formula  symmetry  case  theory  remark  calculated E_g [eV]  measured
Nb4AsP3  Pmm2  -1.5% biaxial strain in the (001) plane  HSE06 hybrid DFT  -  0.00  -
tetragonal CaMg2Ag2  I4/mmm, tetragonal  biaxial ε_∥ = +2%, (100) plane  DFT (PBEsol)  -  0.00  -
orthorhombic Lu2O3  Pnma, orthorhombic  at the lattice parameters of Y2O3  HSE06 hybrid DFT  -  4.65  unstrained Lu2O3 (Ia-3): band gap 5.79 eV (optical spectra)
monoclinic Li2GaRhO4  P2/m, monoclinic  -  DD-r2SCANH  -  4.27  -
tetragonal Mo4CuGa  I422, tetragonal  at the lattice parameters of Ta4CuGa  r2SCAN meta-GGA  -  0.00  -
cubic HgNi  Pm-3m, cubic  under biaxial strain of -2.25% in the (001) plane, other dimensions fixed  HSE06 hybrid DFT  -  0.00  -
trigonal TiSTe  P-3m1, trigonal  biaxial ε_∥ = -3%, (0001) plane  TM  -  0.00  -
tetragonal InAlP2  P-4m2, tetragonal  -  HSE06 hybrid DFT  -  2.29  In0.5Al0.5P (zincblende random alloy, F-43m): smallest direct gap 2.6 eV (film, low-temperature optical absorption)
tetragonal CaLaSe2  P4/mmm, tetragonal  -  M06-SX  -  0.00  -
Cs2P2SO5  Imm2  +2% biaxial strain in the (001) plane, other dimensions held  HSE06 hybrid DFT  -  5.53  -
FePS  P21/c  -  GW (G0W0 from HSE06)  -  1.33  band gap 0.25 eV (arsenopyrite type, ceramic, thermal gap, from data above 500 K, resistivity versus temperature)
tetragonal NbV2Rh3  P4/mmm, tetragonal  -  DFT (PBEsol)  -  0.00  -
hexagonal Mo4Al3  P6/mmm, hexagonal  at the lattice parameters of Nb4Al3  r2SCAN meta-GGA  -  0.00  -
rhombohedral V2Ta3  R-3m, rhombohedral  at the lattice parameters of V2Mo3  HSE06 hybrid DFT  -  0.00  -
rhombohedral In2Al3P2Sb3  R3m, rhombohedral  at a pressure of 2 GPa  CAM-B3LYP  -  3.02  -
monoclinic Ge2PtSe2S4  Cm, monoclinic  -  HISS  -  1.41  -
hexagonal Mg2CoSn  P63/mmc, hexagonal  +1% uniaxial strain parallel to [11-20]  PBEsol+DMFT  -  0.00  -
orthorhombic TiNb5  Cmmm, orthorhombic  at a pressure of 10 GPa  HSE06 hybrid DFT  -  0.00  -
orthorhombic W3Mo6MnCr2  Imm2, orthorhombic  -  optPBE-vdW  -  0.00  -
LT-TiPtGe  -  at a pressure of 3 GPa  GW (G0W0 from HSE06)  -  1.48  -
SrAlZn2Si2  P-3m1  -  HSE06 hybrid DFT  -  0.00  -
rhombohedral NbS2  R-3m, rhombohedral  biaxial ε_∥ = -0.5%, (0001) plane  HSE06+D3(BJ)  -  0.00  unstrained NbS2 (phase not stated): band gap 0 eV (a metal, no gap)
monoclinic Ca3Sn2PbS6  C2/m, monoclinic  -  evGW0@r2SCAN  doubtful: the gap is so narrow that the bands may be crossed or inverted  0.14  -
ZrVB4  P6/mmm  -  HSE06 hybrid DFT  -  0.00  -
cubic Mg3CdSe4  P-43m, cubic  -  DD-r2SCANH  -  3.65  -
Si3GeO8  Pmmm  -  DFT (PBEsol)  -  3.90  -
hexagonal LaAlCO  P63mc, hexagonal  -  GW (G0W0 from HSE06)  -  2.25  -
tetragonal BeCN2  I-4m2, tetragonal  -1% uniaxial strain parallel to [001]  DFT (PBEsol)  -  3.57  -
rock-salt PbSe  -  -  DFT-LDA  doubtful: the gap is so narrow that the bands may be crossed or inverted  0.05  band gap 0.27 eV (halite)
orthorhombic HfPbGe2O8  Cmmm, orthorhombic  -  r2SCAN0  -  3.60  -
tetragonal YIn4P5  I-4m2, tetragonal  -  HISS  -  1.80  -
MoWS6  C2/m  -  HISS  -  0.00  -